[MACE-MPA-0+D3(BJ) (machine-learned potential)] B3N2P (space group I-4m2) (remark: doubtful: it relaxed to a cell whose proportions differ from the given one's by over 8%): formation energy per atom = -0.65 eV/atom
[PET-MAD-S 1.6 (machine-learned potential)] Hf2VCN2 (space group P3m1): formation energy per atom = -1.48 eV/atom
[PBE] Zr2NbB6 (space group R-3m): formation energy per atom = -0.93 eV/atom
[PBEsol] RhCuAl (space group F-43m): formation energy per atom = -0.08 eV/atom
[PBEsol] SrMg2Si2 (space group P-3m1): formation energy per atom = -0.07 eV/atom
[PBEsol] Na4ICl3 (space group Pm-3m): formation energy per atom = -1.69 eV/atom
[PBEsol] CdSnSe2 (space group P-4m2): formation energy per atom = -0.29 eV/atom
[PET-OMAD-S (machine-learned potential)] Hf3ZrN4 (space group P-6m2): formation energy per atom = -1.92 eV/atom
[PET-OMAD-S (machine-learned potential)] A15 V3Pt (space group Pm-3n): formation energy per atom = -0.45 eV/atom
[PET-OMAD-S (machine-learned potential)] WTaC2 (space group P3m1): formation energy per atom = 0.27 eV/atom
[PET-OMat-S (machine-learned potential)] HfMo2 (space group Fd-3m): formation energy per atom = -0.16 eV/atom; vs measured: formation enthalpy = -19.2 kJ/mol, or -0.06633 eV/atom (powder, high-temperature direct synthesis calorimetry)
[SevenNet-l3i5 (machine-learned potential)] TiSb2 (space group I4/mcm): formation energy per atom = -0.41 eV/atom